formula  space group  case  method  result  experimental value
Mn6Fe7  C2/m  -  r2SCAN  maximum atomic magnetic moment μ_max 3.37 μB; saturation magnetization 0.00 T; Fermi-level spin polarization magnitude 0.00 %  -
ordered TiGe0.75Si0.25  P21/m  -  r2SCAN  net magnetization 0.00 μ_B/atom  -
VMg2O3  C2/m  start: HSE06  spin-polarised G₀W₀@HSE06 (with PBEsol+U's spin-orbit coupling added)  SOC-corrected G₀W₀ bandgap (HSE06 starting point) 4.17 eV; energy separation between spin-up and spin-down conduction band minima from one-shot GW on HSE06 with spin-orbit interaction 0.00 eV; offset of the lowest unoccupied d level above the conduction band edge from HSE06-based G₀W₀ including spin-orbit coupling 1.33 eV  -
Bi2Sr4O  I4/mmm  -  r2SCAN0  formation energy from the elements -1.78 eV atom⁻¹  -
Al2Ga2Mn3  C2/m  -  r2SCAN  formation energy from the elements -0.23 eV atom⁻¹  -
luzonite Cu3AsS4  -  -  HSE06  theoretical band-gap energy 0.71 eV  band gap = 1.2 eV
aluminium antimonate (AlSbO4)  I-4  -  r2SCAN  mass per unit volume 3.08 g/cm3; E_hull (compound itself excluded from the hull) 282 meV per atom; E_coh 4.95 eV atom⁻¹  -
NiAsO3  P-31m  (0001) surface  r2SCAN+U  surface energy γ 0.71 J/m^2  -
Na4Al3Si3O13CN  Ccc2  -  r2SCAN  V/N 14.4 Å3/atom  -
cubic perovskite lead(II) titanate  -  -  r2SCAN  bulk modulus B0 193 GPa  PbTiO3 (tetragonal perovskite, P4mm): bulk modulus = 82.4 GPa (powder, 298 K, Birch-Murnaghan fit, K0' fixed at 4, diamond-anvil X-ray diffraction)
Cd2Si2AsP3  C2  -  HSE06, with r2SCAN's spin-orbit correction  theoretical bandgap of the PV cell absorber 1.90 eV  -
Ag2BeSiSe4  I-4  (121) surface  r2SCAN  surface energy γ 0.41 J/m^2  -